Computed values

When Al2Si2O7 [P21/c] is calculated with DD-r²SCANH, the computed band gap is 9.18 eV. When NbC2 [P6/mmm] is calculated with MS-B86bl, the volume is 9.1 Å³ per atom. We ran PBEsol on CrK₃O₄ [I4̄2m] and found that its lattice constant a is 6.469 Å, its lattice constant c is 6.942 Å, its density is 2.667 g/cm³ and its mean distance to the nearest neighbour is 2.069 Å. Measurements on it find a = 5.91, c = 8.11 Å (β, powder, X-ray diffraction). We ran GLLB-SC on Ba₃SSe₂ [P3̄m1] and found that its mean electron mass is 0.44 electron masses. We ran MACE-MPA-0 (machine-learned potential) on V5Re6Si [Cmmm] (remark: without LO-TO splitting) and found that its top optical phonon is 332 cm⁻¹. We ran HSE06 on CaCoO₈S₂ [C2/m] (ε_[100] = -1%, uniaxial) and found that its net moment is 0.25 μB per atom. We ran HSE06+D3(BJ) on GeS2 [P42/nmc] and found that its volume is 21.3 Å³ per atom. When GeS2 (I-42d) is measured, the volume is 22.88 Å³/atom (diffraction). When In3GaP2Sb2 [Cm] is calculated with PET-MAD-S 1.6+D3(BJ) (machine-learned potential), the volume is 28.1 Å³ per atom. We ran mTASK on Mg₂PbSe₂Te [Immm] (ε_[001] = +0.75%, uniaxial) and found that its hole mass (harmonic mean over directions) is 0.153 m_e. When NaLiMgZrSe4 [P2/m] is calculated with PBEsol, the volume is 21.4 Å³ per atom. We ran SevenNet-0 (machine-learned potential) on AlCd₃Pt₄ [I4/mmm] and found that its bulk modulus is 151 GPa. We ran r²SCAN on Cu₃S₄Sb [P4̄3m] and found that its energy of formation is -0.32 eV per atom. In the lab, Cu3S4Sb (I-42m) shows a formation enthalpy of -0.321 eV/atom (powder, 298 K, EMF).